Formula; Symmetry; System; Theory; Remark; Incompressibility [GPa]; measured
InLa₆Se₈; Fm-3m; -; PET-OMat-S (machine-learned potential); -; 55; -
HfCaCl₆; R-3; -; LDA; -; 32; -
Ge₅C₃; P-43m; -; LDA; -; 142; -
InS; P-3m1; -; PET-OMAD-S+D3(BJ) (machine-learned potential); -; 42; -
In₂Co₃B₂; Cmmm; -; r2SCAN; doubtful; 143; -
RhMnP; P-62m; -; PBEsol; -; 209; bulk modulus = 213.5 GPa (high-pressure X-ray diffraction)
InKAs; C2/m; -; MACE-MPA-0 (machine-learned potential); -; 24; -
BiZrPt₁₆; C2/m; -; PBEsol; -; 252; -
AlIn₃GaN₅; Imm2; -; r2SCAN; -; 162; -
Zr4Ta4SiGe3; Pm; on the lattice of Zr4Mo4SiGe3; PET-OMAD-S (machine-learned potential); -; 189; -
Sr₂SiPtO₆; I4/m; -; N12; -; 188; -
Cu₃CoSc₄; P4/mmm; -; PBEsol; -; 104; -